Simulation summary

compound & space group & case & theory & remark & result & measured \\
\hline
GaNi₄Zr₂Sb & P3̄m1 & uniaxial strain ε = -2% along [11̄00] & r²SCAN & - & lattice parameter a 4.079 Å; c 8.228 Å; crystal density 8.411 g/cm^3; mean nearest-neighbour distance 2.512 Å; shortest bond length from Sb to its first coordination sphere 2.503 Å; largest Sb–ligand distance in the first coordination shell 2.518 Å & - \\
In₃Rh₄Sc & Pmmm & uniaxial strain ε = +1.5% along [010] & r²SCAN & - & lattice parameter a 3.327 Å; lattice constant b 4.493 Å; c 8.865 Å; crystal density 10.04 g/cm^3; mean nearest-neighbour distance 2.763 Å; shortest bond length from Rh to its first coordination sphere 2.754 Å & - \\
Zn₂Sr₂As₃ & C2/m & (001) plane strained biaxially by -3.6% & r²SCAN & - & lattice parameter a 15.70 Å; lattice constant b 4.129 Å; c 12.03 Å; crystal density 5.499 g/cm^3; mean nearest-neighbour distance 2.670 Å; shortest bond length from Sr to its first coordination sphere 3.010 Å & Zn2Sr2As3 (C2/m): a = 16.212, b = 4.275, c = 11.955 Å (on the paper's own axes) \\
Pb5SnZnSe7 & R3m & - & r²SCAN & - & lattice parameter a 4.253 Å; c 74.60 Å; crystal density 7.556 g/cm^3; mean nearest-neighbour distance 2.916 Å; shortest bond length from Zn to its first coordination sphere 2.665 Å; largest Zn–ligand distance in the first coordination shell 2.996 Å & - \\
SnAg₂MgSe₄ & I4̄2m & (110) plane strained biaxially by -1.5% & HSE06 & - & lattice parameter a 5.943 Å; c 12.30 Å; crystal density 5.159 g/cm^3; mean nearest-neighbour distance 2.570 Å; shortest bond length from Se to its first coordination sphere 2.539 Å; largest Se–ligand distance in the first coordination shell 2.648 Å & - \\
TaFeTe₃ & P2₁/m & NM calculation & rev-vdW-DF2 & - & lattice parameter a 7.434 Å; lattice constant b 3.547 Å; c 10.12 Å; crystal density 8.202 g/cm^3; mean nearest-neighbour distance 2.624 Å & - \\
CrW₂V₅ & I4/mmm & at a pressure of 3 GPa & r²SCAN & - & lattice parameter a 4.255 Å; c 11.90 Å; crystal density 10.39 g/cm^3; mean nearest-neighbour distance 2.577 Å; shortest bond length from V to its first coordination sphere 2.562 Å; largest V–ligand distance in the first coordination shell 3.095 Å & - \\
Zn₄BeMgS₆ & Cm & uniaxial strain ε = -2% along [100] & HSE06 & - & lattice parameter a 6.435 Å; lattice constant b 11.46 Å; c 6.232 Å; crystal density 3.519 g/cm^3; mean nearest-neighbour distance 2.248 Å; shortest bond length from S to its first coordination sphere 2.121 Å & - \\
Ga₃PAsSb & P3m1 & uniaxial strain ε = -1% along [0001] & r²SCAN & - & lattice parameter a 4.077 Å; c 39.53 Å; crystal density 5.098 g/cm^3; mean nearest-neighbour distance 2.431 Å; shortest bond length from Ga to its first coordination sphere 2.339 Å; largest Ga–ligand distance in the first coordination shell 2.636 Å & - \\
TaK₂Cl₆ & Fm3̄m & - & r²SCAN & - & lattice parameter a 9.868 Å; crystal density 3.261 g/cm^3; mean nearest-neighbour distance 2.644 Å & a = 9.978 Å (single crystal, 298 K, single-crystal X-ray diffraction); TaK2Cl6 (phase not stated): density = 3.017 g/cm³ \\
AlGa₆AsSb₆ & Imm2 & - & r²SCAN & - & lattice parameter a 4.293 Å; lattice constant b 30.06 Å; c 6.063 Å; crystal density 5.309 g/cm^3; mean nearest-neighbour distance 2.600 Å & - \\
In7PAs4Sb2 & R3m & +1.5% biaxial strain in the (10-10) plane & r²SCAN & - & lattice parameter a 4.369 Å; c 76.52 Å; crystal density 5.357 g/cm^3; mean nearest-neighbour distance 2.678 Å; shortest bond length from In to its first coordination sphere 2.588 Å; largest In–ligand distance in the first coordination shell 2.870 Å & - \\
Tl₃AsS₃ & R3m & (0001) plane strained biaxially by +1.6% & PBEsol & - & lattice parameter a 9.598 Å; c 6.848 Å; crystal density 7.152 g/cm^3; mean nearest-neighbour distance 2.587 Å; shortest bond length from As to its first coordination sphere 2.270 Å; largest As–ligand distance in the first coordination shell 2.270 Å & unstrained Tl3AsS3 (ellisite, R3m): a = 9.571, c = 6.989 Å (hexagonal axes, X-ray diffraction), density = 7.1 g/cm³ (synthetic) \\
BiSr₂SbO₂Te₃ & Cm & - & HSE06 & - & lattice parameter a 14.34 Å; lattice constant b 4.254 Å; c 9.740 Å; crystal density 6.061 g/cm^3; mean nearest-neighbour distance 2.483 Å; angle β between the conventional lattice vectors a and c 121.9 ° & - \\
In₂AuNi₂ & P3m1 & at a pressure of 16 GPa & r²SCAN & - & lattice parameter a 4.153 Å; c 5.102 Å; crystal density 11.85 g/cm^3; mean nearest-neighbour distance 2.504 Å; shortest bond length from In to its first coordination sphere 2.445 Å; largest In–ligand distance in the first coordination shell 2.765 Å & - \\
InRuMg & Amm2 & (001) plane strained biaxially by -1.2% & r²SCAN & - & lattice parameter a 4.362 Å; lattice constant b 3.320 Å; c 13.89 Å; crystal density 7.932 g/cm^3; mean nearest-neighbour distance 2.761 Å; shortest bond length from In to its first coordination sphere 2.753 Å & - \\
Cr₂IrSbO₈ & Cmmm & - & r²SCAN & doubtful & lattice parameter a 6.368 Å; lattice constant b 6.453 Å; c 6.141 Å; crystal density 7.185 g/cm^3; mean nearest-neighbour distance 1.956 Å; shortest bond length from Cr to its first coordination sphere 1.953 Å & - \\
Hg₂Ag₃CuSi₂S₈ & P1 & at a pressure of 0.5 GPa & HSE06 & - & lattice parameter a 6.524 Å; lattice constant b 6.882 Å; c 7.690 Å; crystal density 5.295 g/cm^3; mean nearest-neighbour distance 2.266 Å; shortest bond length from Si to its first coordination sphere 2.111 Å & - \\
AlGaS2Se & Cmc21 & -0.8% biaxial strain in the (010) plane & HSE06+D3 & - & lattice parameter a 3.633 Å; lattice constant b 19.36 Å; c 5.872 Å; crystal density 3.856 g/cm^3; mean nearest-neighbour distance 2.293 Å; shortest bond length from Ga to its first coordination sphere 2.209 Å & - \\
Fe4STe3 & P4mm & +3% biaxial strain in the (001) plane & rev-vdW-DF2 & - & lattice parameter a 3.743 Å; c 11.89 Å; crystal density 6.364 g/cm^3; mean nearest-neighbour distance 2.410 Å; shortest bond length from Te to its first coordination sphere 2.484 Å; largest Te–ligand distance in the first coordination shell 2.581 Å & - \\
AlYSi₂ & P3̄m1 & - & PBEsol & - & lattice parameter a 4.112 Å; c 10.47 Å; crystal density 3.725 g/cm^3; mean nearest-neighbour distance 2.568 Å & - \\
Sr2Ag2PSb & P-6m2 & - & PBEsol & - & lattice parameter a 4.562 Å; c 8.355 Å; crystal density 5.997 g/cm^3; mean nearest-neighbour distance 2.854 Å; shortest bond length from Sr to its first coordination sphere 3.296 Å; largest Sr–ligand distance in the first coordination shell 3.429 Å & - \\
Al & R3̄m & - & r²SCAN & - & lattice parameter a 2.836 Å; c 20.69 Å; crystal density 2.799 g/cm^3; mean nearest-neighbour distance 2.817 Å & Al (phase not stated): density = 2.7 g/cm³ (4.2 K, 99.7% purity) \\
Zn3P2O8 & P-1 & -2.25% uniaxial strain along [010] & HSE06 & - & lattice parameter a 4.982 Å; lattice constant b 5.065 Å; c 6.611 Å; crystal density 4.342 g/cm^3; mean nearest-neighbour distance 1.631 Å; shortest bond length from P to its first coordination sphere 1.521 Å & unstrained Zn3P2O8 (monoclinic): density = 4 g/cm³ (288 K) \\
WHfSe₄ & P2/m & (001) plane strained biaxially by +1.5% & r2SCAN+rVV10 & - & lattice parameter a 6.220 Å; lattice constant b 3.582 Å; c 6.175 Å; crystal density 8.187 g/cm^3; mean nearest-neighbour distance 2.588 Å; shortest bond length from Hf to its first coordination sphere 2.647 Å & - \\
SnGa₆Ag & Cmmm & ordered, space group P4/mmm & PBEsol & - & lattice parameter a 6.068 Å; lattice constant b 6.091 Å; c 8.098 Å; crystal density 7.156 g/cm^3; mean nearest-neighbour distance 2.899 Å & - \\
La3Ni2O6 & I4/mmm & - & r²SCAN & - & lattice parameter a 3.931 Å; c 19.55 Å; crystal density 6.928 g/cm^3; mean nearest-neighbour distance 2.161 Å & a = 3.969, c = 19.315 Å (298 K, diffraction) \\
GaZnAsS & R3m & (0001) plane strained biaxially by +1.6% & HSE06 & - & lattice parameter a 4.004 Å; c 19.10 Å; crystal density 4.548 g/cm^3; mean nearest-neighbour distance 2.396 Å; shortest bond length from As to its first coordination sphere 2.442 Å; largest As–ligand distance in the first coordination shell 2.450 Å & - \\
Cu₂Rh₃Lu₃Mg & Amm2 & - & r²SCAN & - & lattice parameter a 3.923 Å; lattice constant b 11.83 Å; c 6.943 Å; crystal density 10.15 g/cm^3; mean nearest-neighbour distance 2.658 Å; shortest bond length from Rh to its first coordination sphere 2.563 Å & - \\
AgAuBr₅ & C2/m & (100) plane strained biaxially by +0.8% & r2SCAN+D3(BJ) & - & lattice parameter a 11.90 Å; lattice constant b 5.187 Å; c 7.843 Å; crystal density 5.202 g/cm^3; mean nearest-neighbour distance 2.488 Å; shortest bond length from Au to its first coordination sphere 2.443 Å & - \\
In₂PAs & P3̄m1 & P3̄m1 site ordering, fraction of unlike pairs = 25% & r²SCAN & - & lattice parameter a 3.924 Å; c 26.63 Å; crystal density 6.277 g/cm^3; mean nearest-neighbour distance 2.791 Å & - \\
CMn₂ & C2/m & spin-parallel state & PBEsol & - & lattice parameter a 4.792 Å; lattice constant b 2.769 Å; c 4.282 Å; crystal density 7.124 g/cm^3; mean nearest-neighbour distance 1.930 Å & - \\